We ran DFT (PBEsol) on MgV₂O₆ in #12 (at 4 GPa) and found that its frequency of the lowest Γ-point optical mode (negative values denote imaginary frequencies) is 177.6 1/cm, its mean high-frequency relative permittivity is 5.677 and its directionally averaged long-wavelength refractive index is 2.383.

We ran LAK on SrTiO3 in P4mm (at 10 GPa) and found that its volume is 12 Å³ per atom. Experimentally, SrTiO3 (Pm-3m) at ambient pressure has a volume of 11.91 Å³/atom (diffraction).

When Hf₂WSiO₈ in #6 is calculated with DFT (PBE), the density of states within about 0.4 eV of the Fermi energy is 0.230 states/eV per atom.

When Pb3HfSn2O9 in Cmmm (at 6 GPa) is calculated with r2SCAN meta-GGA, the harmonic average of the effective mass of holes over crystal directions is 0.590 mₑ.

When MnCoNi₂ in #216 (in the PdCoNi₂ lattice) is calculated with DFT (PBE), the mean nearest-neighbour distance is 2.520 Å and the average nearest-neighbor distance at the 8-coordinate Mn site is 2.520 Å.

When ordered SnGe₀.₅Si₁.₅N₄ in #6 (-1.2% [001] uniaxial strain) is calculated with DFT (PBE), the E(ε) − E(0) is 0.857 meV atom⁻¹ and the uniaxial normal stress (compression negative) is -1.671 GPa.

We ran rev-vdW-DF2 on ordered W₀.₅Mo₀.₅Te₂ in #187 (-1.5% equibiaxial strain in (0001)) and found that its frequency of the lowest Γ-point optical mode (negative values denote imaginary frequencies) is 24.24 1/cm.

We ran HSE06@PBE on ordered K₀.₅Li₀.₅Ta₀.₅Nb₀.₅O₃ in #5 (in the LiAgTaNbO₆ lattice) and found that its calculated Eg^dir is 5.921 eV.

When a sheet of Al2SeS (-2% biaxial strain in its plane) is calculated with MACE-MPA-0 (machine-learned potential), the E(ε) − E(0) is 8.503 meV atom⁻¹ and the mean normal membrane stress (tension positive) is -2.480 N/m.

We ran DFT (PBEsol) on Cd₅Zn₂SSe₆ in #160 (+4.5% equibiaxial strain in (101̄0)) and found that its lattice parameter a is 4.085 Å, its cell length c is 75.39 Å, its volumetric mass density is 5.263 g/cc, its mean nearest-neighbour distance is 2.559 Å, its shortest bond length from S to its first coordination sphere is 2.560 Å and its largest S–ligand distance in the first coordination shell is 2.587 Å.

We ran r2SCAN meta-GGA on Ni₂SiO₄ spinel (ferromagnetically ordered) and found that its highest spin magnetic moment among all atomic sites is 1.669 μ_B. Experiment gives Ni2SiO4 (Pnma) an ordered moment of 2.03 μB (for Ni, 2 K, neutron powder diffraction).

We ran DFT (PBEsol) on Pb2Ge in Fm-3m and found that its formation energy per atom is 0.1 eV/atom.

When LiAsF₆ in #148 (-3% [112̄0] uniaxial strain) is calculated with DFT (PBE), the calculated Eg^dir is 5.123 eV.

We ran DFT-LDA on WSeTe in P-6m2 (+1% biaxial strain in the (0001) plane, other dimensions held) and found that its calculated energy gap is 0.5 eV.

We ran DFT (PBEsol) on CaCl2-type CaBr₂ in #58 and found that its formation energy per atom is -2.2 eV/atom. Experiment gives it a formation enthalpy of -682.8 kJ/mol, or -2.359 eV/atom.

When CdAuAlO₄ in #160 is calculated with DFT (PBE), the volume is 13 Å³ per atom.